ordered SnS₁.₂₅Se₀.₇₅ in R3m, neutral Se_S (site 1 of 3), 24-site supercell / DFT-r2SCAN / average outward displacement of the defect's nearest neighbors 0.011 Å / maximum host-atom displacement Δr_max 0.029 Å
β-HgS in F4̄3m, (110) surface plane, thickness t = 6.2 Å / PET-OMat-S+D3(BJ) (machine-learned potential) / surface energy γ 0.4 J/m^2
ordered Na₂AuSb₀.₅As₀.₅ in Amm2 / DFT-PBE (remark: doubtful) / electron effective mass m* 0.13 mₑ
ordered W₀.₅Mo₀.₅ in Imma, (010) surface plane, thickness t = 4.4 Å / DFT-PBEsol / surface energy γ 3.2 J/m^2
MoNb in Cmmm, (010) surface plane, thickness t = 13.6 Å / DFT-PBEsol / surface energy γ 2.7 J/m^2
Pb4TeSe3 in Pm-3m / DFT-PBE / formation energy from the elements -0.5 eV atom⁻¹
MgZn3O4 in Pm, neutral O vacancy (site 4 of 4), 32-atom cell / PBE0@PBE / computed widest DOS gap near the Fermi level EF 3.820 eV / computed energy gap between occupied and unoccupied states 3.820 eV; vs experiment: Mg0.25Zn0.75O (alloy, wurtzite, P63mc): band gap = 3.8 eV (film, 300 K, optical absorption)
Ge₂SbTa in R3m, (112̄0) surface plane, thickness t = 7.3 Å / PW91 / workfunction 4.6 eV
BGeLiO₄ in I4̄, Mg_Li, biaxial ε∥ = -1.2% on (001), doping level 1/8 / DFT (LDA) (remark: doubtful: it includes the strain energy of another functional's geometry) / energy of substitution 1.5 eV
ordered CdS₀.₅Se₀.₅ in R3m, (112̄0) surface plane, thickness t = 4.2 Å / DFT-PBEsol / ionization potential (IP) 5.8 eV
B2 RhAl in Pm-3m, (110) surface, 10.6 Å film / optB88-vdW / computed VBM–CBM gap 0.0 eV
Ca2SeTe in R3m, (11-20) surface, 7.1 Å film / HSE06@PBE / computed VBM–CBM gap 3.0 eV
Ga₂InO₆Sc in P3̄m1, (101̄0) surface plane, thickness t = 11.5 Å / DFT-PBEsol / ionization potential (IP) 6.4 eV
CsErSe3S in Aem2 / DFT-PBEsol (remark: not the ground state) / net spin moment 0.5 μ_B/atom
InWO3 in Pm-3m / DFT (LDA) / volume 12 Å³/atom
TiTaAl4 in Amm2, (010) surface, 9.7 Å film / DFT-PBEsol / surface energy γ 2.0 J/m^2